Simulation summary

Within r2SCAN+D3(BJ), WMoS₂Se₂ (space group P-6m2, hexagonal) is found to have a lattice constant a of 3.234 Å and a lattice constant c of 12.68 Å.

A (101) surface slab of Y₃Rh₂Sn (about 10 Å thick (on the ordered crystal's own axes)) was studied in DFT-PBEsol, where its lattice constant a equals 3.386 Å, its unit-cell edge length b equals 11.74 Å, its average nearest-neighbor distance ⟨dNN⟩ equals 2.837 Å and its z_max − z_min of the atomic positions equals 8.006 Å.

Within DFT-r2SCAN, Zn-site Sc (ScZn) in ilmenite-type zinc metagermanate (1 in 8) is found to have a lattice constant a of 5.015 Å, a lattice constant c of 14.01 Å, an average distance from the dopant site to its 3 nearest neighbors of 2.055 Å and a relative change in mean atomic volume of 2.622 %.

Sb substituting for Se (site 1 of 2) in Mg3Se2Te (space group Cc) (1 in 16) was studied in DFT-HSE06, where its lattice constant a equals 7.470 Å, its unit-cell edge length b equals 13.09 Å, its lattice constant c equals 7.509 Å, its average distance from the dopant site to its 4 nearest neighbors equals 2.804 Å and its relative change in mean atomic volume equals 1.158 %.

Within DFT-r2SCAN, Sr₈AuN₄ (space group R-3m, rhombohedral) is found to have a lattice constant a of 7.718 Å and a lattice constant c of 21.64 Å.

Bi substituting for As (6-fold site) in BaAs2O6 (space group C2/c) (1 in 8) was studied in DFT-HSE06, where its lattice constant a equals 7.441 Å, its unit-cell edge length b equals 18.12 Å, its lattice constant c equals 5.161 Å, its average distance from the dopant site to its 6 nearest neighbors equals 2.090 Å and its relative change in mean atomic volume equals 4.094 %.

In experiments on LuAuSi (P-6m2), a = 4.267, c = 7.151 Å (diffraction). Within DFT-r2SCAN, LuAuSi (space group P-6m2) is found to have a lattice constant a of 4.282 Å and a lattice constant c of 7.177 Å.

Ga-site Cd (CdGa) (site 2 of 3) in Ag₃Ga₂AlSe₆ (space group I-4, tetragonal) (1 in 4) was studied in DFT-r2SCAN, where its lattice constant a equals 6.009 Å, its lattice constant c equals 33.52 Å, its average distance from the dopant site to its 4 nearest neighbors equals 2.631 Å and its relative change in mean atomic volume equals 1.727 %.

Within DFT-r2SCAN, Y₂CrFe (space group R3m, rhombohedral) is found to have a lattice constant a of 3.729 Å and a lattice constant c of 22.51 Å.

Hf₃N₂ (space group R-3c, rhombohedral) was studied in DFT-r2SCAN, where its lattice constant a equals 5.553 Å, its lattice constant c equals 15.42 Å, its calculated density equals 13.64 g cm⁻³, its average nearest-neighbor distance ⟨dNN⟩ equals 2.230 Å and its shortest interatomic distance d_min equals 2.230 Å.

Experiment gives SrPt4As6 (C2/c) a = 8.582 Å (X-ray diffraction, on the paper's own axes). Within DFT-r2SCAN, SrPt4As6 (space group C2/c) is found to have a lattice constant a of 8.640 Å, a unit-cell edge length b of 8.372 Å and a lattice constant c of 12.04 Å.

Within DFT-r2SCAN, CaSnSe₂ (space group P4/mmm, tetragonal) is found to have a lattice constant a of 4.234 Å, a lattice constant c of 5.995 Å, a calculated density of 4.894 g cm⁻³, an average nearest-neighbor distance ⟨dNN⟩ of 2.994 Å and a mean separation ⟨d⟩ between selenium and its 6 closest neighbors of 2.995 Å.

Within DFT-HSE06, In₅AlP₅As (space group Cm, monoclinic) is found to have a lattice constant a of 13.73 Å, a unit-cell edge length b of 4.144 Å and a lattice constant c of 11.72 Å.

Within DFT-r2SCAN, FeNiCu₂ (space group P4mm, tetragonal) is found to have a lattice constant a of 2.524 Å, a lattice constant c of 7.139 Å, a calculated density of 8.821 g cm⁻³, an average nearest-neighbor distance ⟨dNN⟩ of 2.496 Å and a shortest interatomic distance d_min of 2.478 Å.

LaHCl₂ (space group Cmcm, orthorhombic) was studied in HSE06+D3, where its lattice constant a equals 4.028 Å, its lattice constant c equals 13.17 Å, its calculated density equals 3.783 g cm⁻³, its average nearest-neighbor distance ⟨dNN⟩ equals 2.623 Å and its mean separation ⟨d⟩ between hydrogen and its 3 closest neighbors equals 2.326 Å.

Within DFT-PBEsol, KNaSmNbO₅ (space group P4/nmm, tetragonal) is found to have a lattice constant a of 5.646 Å and a lattice constant c of 8.240 Å.